PBE predicts that EuP2N4 (space group #40) has a V/N of 12.3 A^3/atom.

r2SCAN+U gives MnAs2O5 (space group #1) an E_form of -1.60 eV per atom.

r2SCAN predicts that Au3Y2Si (space group #8) has an E_form of -0.90 eV per atom.

Experimentally, Mg2Si (cubic, Fm-3m) has a formation enthalpy of -63.59 kJ/mol. PBE gives Mg2Si (space group #140) an E_form of -0.02 eV per atom.

r2SCAN+rVV10 predicts that CsAgCl2 (space group Cmcm) has a crystal density of 4.47 g/cc, an energy above the lowest-energy combination of other phases of -10 meV per atom and an atomization energy per atom of 3.16 eV per atom.

PBE gives BiLuO4 (space group #13) a calculated band gap of 0.43 eV.

r2SCAN+U gives Sr3MnAsF5 (space group P4/nmm) a calculated min. direct gap of 1.65 eV.

r2SCAN+rVV10 predicts that Tl2PtBr4 (space group P4/mmm) has a V/N of 33.2 A^3/atom.

r2SCAN+rVV10 gives CdBiO2I (space group #12) a V/N of 20.9 A^3/atom.

r2SCAN predicts that AlSrSbTe4 (space group #186) has a calculated min. direct gap of 1.10 eV.

r2SCAN gives Lu2SrGeO6 (space group #4) a V/N of 12.2 A^3/atom.

r2SCAN predicts that ScLaSb2 (space group #166) has an E_form of -1.30 eV per atom.

r2SCAN+U predicts that VMgSi2O6 (space group #146) has a modulus of elasticity in shear of 130 GPa and a Young modulus of 326 GPa.

r2SCAN gives PbB2O3F2 (space group P31m) an electronic part of the relative permittivity at the r²SCAN level of 3.28.

r2SCAN predicts that RbBa2Nb3O10 (space group Cm) has an E_form of -3.00 eV per atom.

r2SCAN+U predicts that Fe2Mn3O2F8 (space group #4) has a crystal density of 4.15 g/cc and an energy above the lowest-energy combination of other phases of 24 meV per atom.

r2SCAN+rVV10 predicts that Na4ClF5 (space group R-3m) has a calculated band gap of 2.44 eV.

the RPA on formation and cohesion (on PBEsol's orbitals) gives ZrSb (space group #194) (remark: from hcp Zr) a random-phase-approximation (RPA) formation energy of -0.78 eV per atom.

r2SCAN gives TiScC2 (space group #194) a crystal density of 4.27 g/cc, an energy above the lowest-energy combination of other phases of 55 meV per atom, an atomization energy per atom of 6.72 eV per atom and a density of states at the Fermi level of 0.32 per eV per atom.

r2SCAN gives IrOs8Re (space group #160) a net magnetic moment μ of 0.00 μB per atom.

r2SCAN predicts that HgLuRbF6 (space group #174) has a net magnetic moment μ of 0.00 μB per atom.

r2SCAN+rVV10 gives BiKRbAs (space group #19) a V/N of 37.1 A^3/atom.

PBE gives MnThC (space group #131) a maximum on-site magnetic moment of 2.21 μ_B, a magnetisation μ0M of 0.00 T, a magnitude of the spin polarisation P at the Fermi energy of 0.0 % and a lowest energy among non-FM spin configurations, referenced to FM of -43 meV per magnetic atom.

r2SCAN gives Ta2Eu2O7Cl2 (space group #12) a V/N of 14.5 A^3/atom.

r2SCAN gives IrF4 (space group #43) a calculated min. direct gap of 0.44 eV.

In experiments on CuCsCl3 (P6122), the volume is 26.94 Å³/atom (diffraction). r2SCAN+rVV10 predicts that CuCsCl3 (space group #14) has a V/N of 27.7 A^3/atom.

r2SCAN predicts that Ba3TeO4Cl2 (space group #38) has a net magnetic moment μ of 0.00 μB per atom.

r2SCAN predicts that PdZrF6 (space group R-3) has a V/N of 15.4 A^3/atom.

HSE06 gives SrRa2Te6 (space group #97) a calculated min. direct gap of 1.89 eV.

r2SCAN predicts that VCrSiN4 (space group #74) has an E_form of -0.92 eV per atom.

r2SCAN+rVV10 gives AlLi2NaF6 (space group #2) a crystal density of 3.07 g/cc, an energy above the lowest-energy combination of other phases of 13 meV per atom and an atomization energy per atom of 4.81 eV per atom.

HSE06 gives LiNbO3-type InFeO3 (space group #161) a net magnetic moment μ of 0.00 μB per atom.